DFT results

Compound	Symmetry	observed	Method	Bulk modulus [GPa]
NH4AuBr3	Pmc2_1	-	r2SCAN+rVV10	22
intermetallic YAgSn2	P4/mmm	-	DFT-r2SCAN	70
intermetallic WRhPt	Imm2	-	DFT-r2SCAN	312
yttrium nickel germanide YNiGe2	Cmcm	-	DFT-r2SCAN	110
Ca3PdAl3Si2	P-62m	-	DFT-r2SCAN	75
CuInTeS	R3m	-	r2SCAN+rVV10	61
niobium boride Nb5B6	Cmmm	-	DFT-r2SCAN	280
barium lanthanum bismuth oxide Ba2LaBiO6	P2_1/c	-	DFT-r2SCAN	115
C9H12INO3	P2_1	-	r2SCAN+rVV10	16
holmium	R-3m	Ho (P63/mmc): bulk modulus 40.2 GPa (CRC handbook value)	DFT-r2SCAN	43
Sn2AsSe	R-3m	-	r2SCAN+rVV10	65
intermetallic Sc4RhAu2Zn	R-3m	-	DFT-r2SCAN	112
yttrium gold germanide Y4Au3Ge	Pmm2	-	DFT-r2SCAN	88
tantalum copper silicide TaCuSi2	P4/nmm	-	DFT-r2SCAN	181
BaSr2In2As4	C2/m	-	r2SCAN+rVV10	41
intermetallic BaPd2SnBi	P2_1/m	-	r2SCAN+rVV10	76
V3WMo3	P21/m	-	DFT-r2SCAN	247
intermetallic Y12Ni5Zn	Immm	-	DFT-r2SCAN	57
yttrium iron boride YFe2B6	Immm	-	DFT-r2SCAN	213
magnesium manganese gallium oxide MgMnGaO4	P4_122	-	r2SCAN+U	168
intermetallic La2MnPd9	P4/mmm	-	DFT-r2SCAN	128
intermetallic TaMnNi	Imma	-	DFT-r2SCAN	185
Sc3RhGaAl2Si2	Amm2	-	DFT-r2SCAN	118
Pt2TiSi	Cmcm	-	DFT-r2SCAN	220
intermetallic ScZr3Pd4	I4/mmm	-	DFT-r2SCAN	137
Sc3AsS2	P-3m1	-	DFT-r2SCAN	99
Cu3FeSe4	Pmn21	-	DFT-r2SCAN	71
calcium phosphide	Ia-3	-	r2SCAN+rVV10	44
hafnium zirconium titanium nitride Hf3Zr3TiN8	R-3m	-	DFT-r2SCAN	252
indium tin selenide In4SnSe4	Pa-3	-	r2SCAN+rVV10	30
Mg5Cu	P4/mmm	-	DFT-r2SCAN	46
Bi4Te3Se3	Cm	-	r2SCAN+rVV10	30